Calculated properties

Within PBEsol, cubic perovskite SrTiO3 is found to have a V/N of 11.9 Å^3/atom. When SrTiO3 (Pm-3m) is measured, the volume is 11.91 Å³/atom (diffraction).

zinc-blende InSb in F-43m was studied in r2SCAN, where its V/N equals 35.3 Å^3/atom. Experimentally, InSb (F-43m) has a volume of 33.85 Å³/atom (diffraction).

Si2CGe in P3m1, No. 156 was studied in PET-MAD-S 1.6 (machine-learned potential), where its V/N equals 15.1 Å^3/atom.

Fe5Pt3Ni4 in Pm, No. 6 (under biaxial strain of +1.2% in the (001) plane) was studied in PBEsol, where its V/N equals 12.3 Å^3/atom.

dhcp Al in P63/mmc (+1% biaxial strain in the (0001) plane) was studied in EAM (force field), where its V/N equals 16.6 Å^3/atom. Experimentally, unstrained Al (Fm-3m) has a volume of 16.41 Å³/atom (diffraction).

Within PBE+U, Mn2VCr3O8 in C2/m is found to have a V/N of 11.4 Å^3/atom.

Na2CO3 in C2/m (+0.75% biaxial strain in the (001) plane) was studied in PBEsol+D3(BJ), where its V/N equals 11.0 Å^3/atom. Experimentally, unstrained Na2CO3 (C2/m) has a volume of 11.56 Å³/atom (295 K, diffraction).

Within MACE-MPA-0 (machine-learned potential), RuCo6Ni in Pm, No. 6 (uniaxially strained by -0.75% along [001]) is found to have a V/N of 11.4 Å^3/atom.

ZrN in P63/mmc was studied in MACE-MPA-0 (machine-learned potential), where its V/N equals 12.6 Å^3/atom. In the lab, ZrN (Fm-3m) shows a volume of 11.99 Å³/atom (diffraction).

Li2MgSb2O7 in I4/mmm, No. 139 (under an applied pressure of 3 GPa) was studied in PET-OMAD-S+D3(BJ) (machine-learned potential), where its V/N equals 10.9 Å^3/atom.

Within PBEsol+D3, orthorhombic tridymite (SiO2) in C2221, No. 20 (uniaxially strained by +1.5% along [100]) is found to have a V/N of 13.6 Å^3/atom. When unstrained SiO2 (C2221) is measured, the volume is 15.08 Å³/atom (diffraction).

ordered ZrW0.5Mo0.5N2 in Cm, No. 8 (under biaxial strain of +1% in the (001) plane) was studied in PBEsol, where its V/N equals 11.1 Å^3/atom.

Within PBEsol, ordered Sn0.5Si0.125Ge0.375 in P3m1, No. 156 (under biaxial strain of +1.5% in the (0001) plane) is found to have a V/N of 28.8 Å^3/atom.

Within PBE+D3(BJ), In2Te3 in Imm2 is found to have a V/N of 35.3 Å^3/atom. Experimentally, In2Te3 (F-43m) has a volume of 35.18 Å³/atom (diffraction).

Within PBE, ordered Hf0.5Ti0.5Si2 in F222, No. 22 is found to have a V/N of 15.3 Å^3/atom.

Within PBE, Ta2NbBiO10 in Pm, No. 6 is found to have a V/N of 14.9 Å^3/atom.